Calculated properties

MAX-phase GaTi2C; PBEsol+DMFT; largest lasting moment of a d shell in the paramagnet: 0.047 μB; largest instantaneous moment of a d shell: 1.549 μB
trigonal AlAgS2 (space group P3m1, trigonal), Na incorporated on the Ag sublattice (Na_Ag), 25% Na substitution; GW (G0W0@r²SCAN); theoretical widest gap near the Fermi level: 3.044 eV; theoretical gap between filled and empty levels: 3.044 eV [observed: undoped AlAgS2 (I-42d): band gap = 3.13 eV (single crystal, room-temperature gap)]